[r²SCAN] Al2PSb [P3m1], -1.5% uniaxial strain along [11-20]: unit cell dimension a = 4.101 angstrom, unit cell dimension c = 6.802 angstrom, crystal density = 3.500 g/cm^3, average nearest-neighbor distance ⟨d_NN⟩ = 2.449 angstrom, shortest Sb nearest-neighbour distance = 2.583 angstrom, distance from antimony to the furthest atom in its first coordination sphere = 2.663 angstrom
[PBE+D3(BJ)] cuprous oxide [Pn-3m], +3% shear strain between [001] and [110]: theoretical VBM–CBM gap = 0.47 eV; vs expt.: unstrained Cu2O (cuprite, Pn-3m): band gap = 2.0 eV
[MACE-MPA-0 (machine-learned potential)] LiCuO [Cmme]: bulk elastic modulus = 71 GPa
[GGA-PBEsol] K3BaSe2Cl [P4/mmm]: formation energy from the elements = -1.51 eV atom⁻¹
[r²SCAN] CuNiSe2 [P3m1], -2% biaxial strain in the (0001) plane: density of states within about 0.4 eV of the Fermi energy = 0.509 states/eV per atom, strain energy = 8.011 meV/atom, average in-plane stress (tensile positive) = -3.353 GPa
[HSE] BST50 [Cm], +5.4% shear strain between [100] and [010]: theoretical E_g (direct) = 4.133 eV; vs expt.: BaSrTi2O6 (alloy, Pm-3m): smallest direct gap = 3.96 eV (film, optical transmittance)
[r²SCAN] MoNiCu [P3m1]: density of states within about 0.2 eV of the Fermi energy = 1.097 states/eV per atom, Fermi-surface average of v_F = 3.852 10⁵ m/s
[PBE+D3(BJ)] Sn5MgO6 [P4mm], at 2 GPa (remark: doubtful: the gap is so narrow that the bands may be inverted): directionally averaged hole effective mass (harmonic mean) = 1.713 m0
[GGA-PBE] Heusler Rh2CuSn [Fm-3m], +1.2% biaxial strain in the (001) plane (remark: without LO-TO splitting): highest Γ-point phonon frequency = 197 cm⁻¹
[PET-OMAD-S (machine-learned potential)] Ga3AlN4 [Pm], -3% biaxial strain in the (001) plane: strain energy = 24.05 meV/atom, average in-plane stress (tensile positive) = -11.81 GPa
[AM05] sodium bromide [P6_3/mmc], started as P-62m: mean atomic volume = 27.7 Å³/atom; vs expt.: NaBr (Fm-3m): volume = 26.64 Å³/atom (diffraction)
[WC] InGaAsP [Cm], -1% biaxial strain in the (010) plane: mean atomic volume = 24.2 Å³/atom